DFT results

Calculations on cadmium selenide [Pa3̄] with r2SCAN+rVV10 yield a volume of 25.7 Å³/atom. When CdSe (P63mc) is measured, the volume is 28.05 Å³/atom (diffraction).
With DFT (r2SCAN), we obtain for strontium yttrium copper oxide (Sr₂YCu₃O₇) [Pmmm] a volume of 12.4 Å³/atom.
With hybrid DFT (HSE06), we obtain for B-type dysprosium oxide (remark: 4f levels left out) a calculated band gap of 5.56 eV. Experimentally, Dy2O3 (Ia-3) has a band gap of 4.9 eV.
With DFT (r2SCAN), we obtain for potassium lithium yttrium hydride (K₂LiYH₆) [Fm3̄m] a shear modulus of 14 GPa and a Young's modulus of 35 GPa.
Calculations on barium hafnium tantalum oxide (Ba₂HfTaO₆) [Fm3̄m] with DFT (r2SCAN) yield a resistivity times mean free path of 21.7 10⁻¹⁶ Ω m², a resistivity times mean free path, along the best axis of 21.7 10⁻¹⁶ Ω m², a resistivity times mean free path, along the worst axis of 21.7 10⁻¹⁶ Ω m² and a spin polarisation of the current, negative for the minority spin of 0.00 %.
With DFT (r2SCAN), we obtain for RbNaCaLu₄O₈ [P2/c] a bulk modulus of 74 GPa.
With hybrid DFT (HSE06), we obtain for Mg₄InSbTe₄ [Imm2] a formation energy of -0.83 eV/atom.
With DFT (r2SCAN), we obtain for NaPdIn2Pb2 [Cmcm] a density of 8.38 g/cm³, a cohesive energy of 2.88 eV/atom and a states at Fermi level of 0.29 per eV per atom.
With DFT (r2SCAN), we obtain for beryllium molybdate [I4̄] a density of 2.45 g/cm³, an energy above competing phases of 13 meV/atom and a cohesive energy of 5.82 eV/atom.
With DFT (r2SCAN), we obtain for bismuth indium oxide (Bi₂In₃O₈) [C2/m] a density of 7.81 g/cm³, an energy above competing phases of 101 meV/atom, a cohesive energy of 4.13 eV/atom and a states at Fermi level of 0.33 per eV per atom.
Calculations on lead ruthenium oxide (Pb₄Ru₄O₁₃) [Pmma] with DFT (r2SCAN) yield a formation energy of -1.23 eV/atom.
With r2SCAN+rVV10, we obtain for Cs₂Cu₂SnSe₂S₂ [C2/c] a volume of 29.9 Å³/atom.
With an estimate of Ce³⁺'s light (r2SCAN+U ΔSCF and a learned potential's force constants), we obtain for pyrochlore lanthanum hafnate [Fd3̄m] an estimated Stokes shift of Ce³⁺ of 0.15 eV and an estimated width of each of Ce³⁺'s two emission bands at 300 K of 154 meV.
With HSEsol, we obtain for MgCdTe2 [I-42d] a calculated least direct gap of 2.38 eV, a calculated band gap with spin-orbit coupling of 2.09 eV, a density of 4.85 g/cm³ and an energy above competing phases of 3 meV/atom.
With r2SCAN+rVV10, we obtain for Ru₃Ge₄As₃ [Im3̄m] a shear modulus of 109 GPa and a Young's modulus of 268 GPa.
With DFT (r2SCAN), we obtain for the (111) surface of OsGa₂ intermetallic [Fddd] a surface energy of 1.74 J/m2.
Calculations on the (110) surface of alpha-strontium aluminate with DFT (r2SCAN) yield a surface energy of 1.48 J/m2.
With DFT (r2SCAN), we obtain for the (111) surface of osmium beryllium silicide (OsBeSi) [Fdd2] (remark: may be polar) a surface energy of 2.72 J/m2.
With DFT (r2SCAN), we obtain for the (0001) surface of Ba3Si6O9N4 [P3] (remark: may be polar) a surface energy of 1.03 J/m2.
With DFT (r2SCAN), we obtain for Sc4As3Se [P-3m1] a bulk modulus of 89 GPa.
Calculations on Y3ScS6 [Ia-3] with hybrid DFT (HSE06) yield a calculated band gap of 3.04 eV.
Calculations on calcium palladium germanide (Ca₂Pd₂Ge₃) [Cmcm] with DFT (r2SCAN) yield a shear modulus of 48 GPa and a Young's modulus of 122 GPa.
With r2SCAN+rVV10, we obtain for sodium aluminum germanide (NaAl₅Ge) [P4/nmm] a shear modulus of 36 GPa and a Young's modulus of 91 GPa.
Calculations on Tb4As2Se3 [Cm] with hybrid DFT (HSE06) (remark: 4f levels left out) yield a calculated band gap of 0.69 eV.